Simulation summary

Task: estimate the r²SCAN result for ZnPd6Mo (space group P4/mmm).
Answer: mean atomic volume 14.7 Å3/atom

Q: What does HISS+SOC give for Ru2LaSiAs (space group I4mm) (at 4 gigapascals)?
A: The density of states within about 0.2 eV of the Fermi energy is 0.300 states/eV per atom.

Q: What does DD-RSH-CAM give for ScLi2BS4 (space group I-4)?
A: The theoretical lowest direct band-gap energy E_dir is 4.659 eV.

Q: What does HSE06 give for SrSi2-type barium disilicide (+1% (111) biaxial strain)?
A: The mean atomic volume is 25.7 Å3/atom.
In experiments on unstrained BaSi2 (P-3m1), the volume is 25.20 Å³/atom (diffraction).

Task: estimate the rVV10 result for HfVS4 (space group P-6m2) (same cell size and shape as WHfS4).
Answer: density of states within about 0.2 eV of the Fermi energy 0.317 states/eV per atom, spin polarization P close to the Fermi level -46.99 % and maximum atom-resolved spin moment 0.918 Bohr magnetons

Q: What does r²SCAN give for NiGeSb (space group R-3m)?
A: The mean atomic volume is 19.8 Å3/atom.

Task: estimate the HSE06 result for ZrHfCa2SbP3 (space group Pm) (+1% (001) biaxial strain).
Answer: mean atomic volume 23.0 Å3/atom

Task: estimate the r²SCAN result for AgK2SbO4 (space group I-4) (-1% (001) biaxial strain).
Answer: theoretical band-gap energy 1.21 eV

Q: What does rVV10 give for gallium monochloride (GaCl) (space group C2/m) (sheared by +3.6% between the [100] and [010] axes) (remark: doubtful: it relaxed to a cell whose proportions differ from the given one's by over 8%; without LO-TO splitting)?
A: The highest Γ-point phonon frequency is 291 cm⁻¹.

Q: What does MACE-MPA-0 (machine-learned potential) give for RhReZr2 (space group P4/mmm)?
A: The mean atomic volume is 17.8 Å3/atom.

Task: estimate the PET-OMAD-S (machine-learned potential) result for AlScN2 (space group P4/nmm) (at 3 gigapascals).
Answer: lowest ω_opt(Γ) (< 0 if imaginary) 186.7 cm⁻¹

Q: What does HISS give for Ca3SrP2 (space group R-3m)?
A: The density of states within about 0.4 eV of the Fermi energy is 0.394 states/eV per atom.

Q: What does PET-MAD-S 1.6 (machine-learned potential) give for Ba2N2F (space group C2/c)?
A: The G_VRH is 12.86 GPa, the Young's modulus (Voigt–Reuss–Hill average) is 33.53 GPa, the Hill-averaged Poisson ratio is 0.304, the speed of sound (longitudinal, polycrystalline) is 3.024 km s⁻¹, the shear sound speed (polycrystalline) is 1.605 km s⁻¹ and the Debye characteristic temperature from elastic data is 192.3 K.

Task: estimate the LDA result for InNi2Si2 (space group I4/mmm).
Answer: density of states within about 0.2 eV of the Fermi energy 0.452 states/eV per atom

Q: What does r²SCAN+D3(BJ)-ATM give for AlInLi2S4 (space group I-42m)?
A: The hole effective mass (harmonic mean over directions) is 1.358 m_e.

Task: estimate the LAK result for AlCa3O (space group Pm-3m).
Answer: mean atomic volume 22.7 Å3/atom

Q: What does HSE06 give for V2TiSb (space group P42/mmc)?
A: The mean atomic volume is 15.4 Å3/atom.

Q: What does PBEsol give for Ba4SeTe3 (space group Pmmm) (at 3 GPa)?
A: The mean atomic volume is 37.2 Å3/atom.

Task: estimate the r²SCAN result for davemaoite (calcium metasilicate) (space group Pm-3m) (+1.5% (110) biaxial strain).
Answer: ε(0) 23.2
In the lab, unstrained CaSiO3 (wollastonite, P-1) shows a static permittivity of 6.6 (ceramic, at 1 MHz).

Task: estimate the TASK result for tungstenite (tungsten disulfide) (space group P63/mmc) ([11-20] axis strained by +2.25%, remaining dimensions unchanged).
Answer: theoretical band-gap energy 1.08 eV
When unstrained WS2 (P63/mmc) is measured, the band gap is 1.4 eV (bulk, indirect).

Task: estimate the SCAN result for GaNiFeMn (space group F-43m) (at 10 gigapascals).
Answer: density of states within about 0.2 eV of the Fermi energy 0.497 states/eV per atom, ⟨v_F⟩ 2.253 10⁵ m/s, spin polarization P close to the Fermi level 76.45 % and maximum atom-resolved spin moment 3.043 Bohr magnetons

Task: estimate the r²SCAN result for MnAu2Ga (space group Fm-3m).
Answer: formation energy per atom -0.23 eV atom⁻¹

Task: estimate the PET-OMAD-S (machine-learned potential) result for TaZrSi (space group I4/mmm).
Answer: formation energy per atom -0.77 eV atom⁻¹

Q: What does PBEsol give for AuMn3N (space group Pm-3m) (remark: not the ground state)?
A: The formation energy per atom is -0.23 eV atom⁻¹.

Task: estimate the LDA result for AlCd2AgTe4 (space group I-42m) (+3% (001) biaxial strain) (remark: without LO-TO splitting).
Answer: highest Γ-point phonon frequency 300 cm⁻¹

Task: estimate the r²SCAN result for GaPd5Y (space group P4/mmm) (same cell size and shape as YPd5Si).
Answer: ab-plane electron-phonon resistivity at 300 K 9.130 uOhm cm, c-axis electron-phonon resistivity at 300 K 10.36 uOhm cm, λ_e-ph 0.154 and electronic mean free path ℓ at 300 K 20.14 nm

Task: estimate the HSE06 result for Nb2CN (space group Pmmn) (remark: doubtful: it includes the strain energy of another functional's geometry).
Answer: formation energy per atom -0.88 eV atom⁻¹

Task: estimate the PBEsol result for Zr5HfMg3 (space group Cm).
Answer: theoretical density 5.783 g/cc, nearest-neighbor distance averaged over all atoms 3.085 Å, lattice parameter a 5.515 Å, cell length b 9.570 Å, lattice constant c 7.916 Å and lattice angle β of the conventional cell 103.5 °

Q: What does r²SCAN give for CrB-type scandium monosilicide (space group Cmcm) (at 5 gigapascals)?
A: The lattice parameter a is 3.931 Å, the cell length b is 9.759 Å, the lattice constant c is 3.612 Å, the theoretical density is 3.501 g/cc, the nearest-neighbor distance averaged over all atoms is 2.564 Å and the shortest Sc nearest-neighbour distance is 2.729 Å.
As measured, ScSi (Cmcm) has a = 3.988, b = 9.882, c = 3.659 Å (powder, experimental cell quoted from ICSD 42946, on the paper's own axes). As measured, ScSi (CrB type, Cmcm) at ambient pressure has a density of 3.36 g/cm³.

Task: estimate the LAK result for CaPdAlSi2 (space group I-4m2).
Answer: mean atomic volume 17.8 Å3/atom

Task: estimate the PBEsol result for Al6CuRh (space group Fm-3m) (remark: doubtful).
Answer: density of states within about 0.2 eV of the Fermi energy 0.387 states/eV per atom

Q: What does HLE17 give for TeSbBr (space group P3m1) (same cell size and shape as TeAsBr)?
A: The theoretical lowest direct band-gap energy E_dir is 1.317 eV.